DFT results

Q: What does PBE+D3 give for A15 V3Ga?
A: The spin moment of V is 0.11 μB.

Q: What does MACE-MPA-0 (a learned potential that was trained on PBE), at its own relaxed structure and not DFT's give for monoclinic Cu2O(SO4) in C2/m, #12?
A: The formation energy is -0.87 eV per atom.
Experimentally, it has a formation enthalpy of -927.6 kJ/mol (298 K).

Task: estimate the r2SCAN+D4 result for D03 Fe3Ga.
Answer: spin moment of Fe 2.69 μB
Experiment gives it an ordered moment of 2.18 μB (for Fe, 298 K, site D).

Q: What does rev-vdW-DF2 give for wurtzite GaN in P63mc?
A: The elastic constant C33 is 365 GPa, the elastic constant C44 is 89.6 GPa and the elastic constant C66 is 106 GPa.
Experimentally, it has a C33 of 398 GPa (single crystal, 300 K), a C44 of 105 GPa (single crystal, 300 K) and a C66 of 123 GPa.

Q: What does revTPSS give for Y3Ga5O12 in Ia-3d?
A: The elastic constant C33 is 267 GPa, the elastic constant C44 is 85.3 GPa and the elastic constant C66 is 85.3 GPa.
Experimentally, Y3Ga5O12 (Ia-3d) has a C44 of 95.5 GPa (garnet).

Q: What does r2SCAN+D3 give for chiolite (Na5Al3F14)?
A: The calculated least direct gap is 7.93 eV.

Q: What does r2SCAN with independent particles and HSE06's gap give for CdGeP2 chalcopyrite (geometry: r2SCAN)?
A: The electronic permittivity is 10.1.
Measurements on it find an electronic permittivity of 9.85 (chalcopyrite).

Q: What does DFT (PBEsol) give for Sc3CrO6 in R-3 (remark: the highest of several in any direction)?
A: The LO phonon at Γ is 709 cm⁻¹.

Task: estimate the DFT (LDA) result for tetragonal CeB4 in P4/mbm, #127.
Answer: volume 10.1 Å³ per atom
When it is measured, the volume is 10.64 Å³/atom (diffraction).

Task: estimate the AM05 result for rock-salt ScN in Fm-3m, #225.
Answer: formation energy -1.96 eV per atom
In the lab, it shows a formation enthalpy of -75 kcal/mol, or -1.63 eV/atom (298 K).

Task: estimate the BEEF-vdW result for cubic MnPd in Pm-3m, #221 (remark: in its own antiferromagnetic order).
Answer: magnetic moment 0.00 μB per atom

Q: What does HSE06+D3 give for tetragonal SrFe2As2 in I4/mmm, #139?
A: The spin moment of Fe is 3.18 μB.
In experiments on it, the ordered moment is 0.94 μB (for Fe).